{"formula": "NaCa3Ta4N8", "sg": "R-3m", "case": "-1.5% uniaxial strain along [11-20]", "xc": "r²SCAN", "lattice constant c [Å]": 16.80, "density [g/cm³]": 8.556, "mean distance to the nearest neighbour [Å]": 2.215, "shortest distance from Na to its first shell of neighbours [Å]": 2.438, "longest distance from Na to its first shell of neighbours [Å]": 2.451, "mean transverse strain [%]": 0.298}
{"formula": "FeO", "sg": "P63/mmc", "case": "spins parallel", "xc": "LDA", "density of states within about 0.4 eV of the Fermi level [states/eV per atom]": 0.742, "spin polarisation near the Fermi level [%]": -63.05, "largest spin moment on one atom [μB]": 3.443, "lab value": "FeO (Fm-3m): ordered moment 4.03 μB (for Fe, for the composition Fe₀.₉₉O, at 8 K, by neutron diffraction, on a powder)"}
{"formula": "ScPt6Ag", "sg": "P4/mmm", "case": "-0.8% biaxial strain in the (001) plane", "xc": "r²SCAN", "density of states within about 0.2 eV of the Fermi level [states/eV per atom]": 0.891, "energy relative to the unstrained cell [meV/atom]": 1.799, "mean in-plane stress, positive in tension [GPa]": -2.243}
{"formula": "Pb5Si8C", "sg": "R3m", "xc": "r2SCAN+rVV10", "density of states within about 0.4 eV of the Fermi level [states/eV per atom]": 0.374}
{"formula": "L12 NbRu3", "sg": "Pm-3m", "case": "-1.2% uniaxial strain along [110]", "xc": "vdW-DF", "density of states within about 0.2 eV of the Fermi level [states/eV per atom]": 1.133, "mean Fermi velocity [10⁵ m/s]": 4.771}
{"formula": "Fe2Pd3Pt2Ni", "sg": "Amm2", "case": "[010] axis strained uniaxially by -4.5%", "xc": "LDA", "density of states within about 0.2 eV of the Fermi level [states/eV per atom]": 1.057, "spin polarisation near the Fermi level [%]": -30.97, "largest spin moment on one atom [μB]": 2.765}
{"formula": "Ni3Au", "sg": "P63/mmc", "xc": "r²SCAN", "density of states within about 0.2 eV of the Fermi level [states/eV per atom]": 1.163, "spin polarisation near the Fermi level [%]": -73.24, "shear modulus (Hill average) [GPa]": 51.05, "Young's modulus (Hill average) [GPa]": 140.3, "elastic constant C11 [GPa]": 246.4, "elastic constant C12 [GPa]": 167.8}
{"formula": "CrAg3Se4", "sg": "P-43m", "xc": "MACE-MPA-0 (machine-learned potential)", "longitudinal speed of sound in a polycrystal [km/s]": 2.371, "transverse speed of sound in a polycrystal [km/s]": 1.057, "elastic Debye temperature [K]": 111.6}